{"compound": "ordered InP0.4As0.6", "space_group": "Cm, #8", "method": "HSE06", "computed smallest direct gap [eV]": 0.756, "measured": "InP0.4As0.6 (alloy, F-43m): band gap = 0.79 eV (film, 77 K, photoluminescence)"}
{"compound": "Sc-Hf-Zr compound Sc9HfZr2", "space_group": "Immm, #71", "method": "vdW-DF-C09", "remark": "doubtful: it includes the strain energy of another functional's geometry", "energy of mixing from Sc3Zr and Sc3Hf in the I4/mmm structure [meV/atom]": 0.115}
{"compound": "Cd2Sn2BiAs3", "space_group": "C2", "method": "PBEsol", "remark": "without LO-TO splitting", "highest zone-center phonon frequency [cm⁻¹]": 214}
{"compound": "magnesium zinc oxide Mg3Zn4O7", "space_group": "R3m, #160", "system": "biaxially strained by +1% in the (0001) plane", "method": "MACE-MPA-0 (machine-learned potential)", "volume [Å³ per atom]": 12.5}
{"compound": "Hf-Au compound HfAu", "space_group": "P4/mmm, #123", "method": "AM05", "density of states within about 0.2 eV of the Fermi level [states/eV per atom]": 0.986, "mean Fermi velocity [10⁵ m/s]": 5.548, "Drude plasma energy (mean over directions) [eV]": 7.160, "Drude plasma energy (in the basal plane) [eV]": 7.578, "Drude plasma energy (along c) [eV]": 6.239, "resistivity times mean free path, ρλ (mean over directions) [10⁻¹⁶ Ω m²]": 6.236}
{"compound": "Al3Cu2NiY2Zr", "space_group": "Amm2, #38", "method": "r2SCAN", "density of states within about 0.2 eV of the Fermi level [states/eV per atom]": 0.723}
{"compound": "iridium aluminum germanide Ir5Al4Ge", "space_group": "P4/mmm, #123", "system": "ε_[110] = -1%, uniaxial", "method": "PBEsol", "remark": "doubtful: the k-mesh, or the interpolation on it, may be too coarse; without LO-TO splitting", "highest zone-center phonon frequency [cm⁻¹]": 427}
{"compound": "O4PtSi", "space_group": "Cmmm, #65", "method": "PBEsol", "remark": "without LO-TO splitting", "highest zone-center phonon frequency [cm⁻¹]": 853}
{"compound": "Mg2NiZn", "space_group": "Fm-3m", "method": "LDA (VWN)", "density of states within about 0.2 eV of the Fermi level [states/eV per atom]": 0.385, "mean Fermi velocity [10⁵ m/s]": 8.550}
{"compound": "Au-Zn compound Au3Zn2", "space_group": "Immm, #71", "method": "rev-vdW-DF2", "density of states within about 0.2 eV of the Fermi level [states/eV per atom]": 0.246}
{"compound": "CdHg2SeTe3Zn", "space_group": "Cm, #8", "method": "N12", "shear modulus (Hill average) [GPa]": 16.08, "Young's modulus (Hill average) [GPa]": 42.68, "highest zone-centre vibration of the computed cell [cm⁻¹]": 184.2, "energy of mixing from CdHg3SeTe3 and CdZn3SeTe3 in the R3m structure [meV/atom]": 4.895, "Poisson's ratio (Hill average)": 0.328, "longitudinal speed of sound in a polycrystal [km/s]": 3.036}
{"compound": "As2SSe2", "space_group": "R-3m, #166", "system": "biaxially strained by +1.5% in the (0001) plane", "method": "LDA", "volume [Å³ per atom]": 21.0}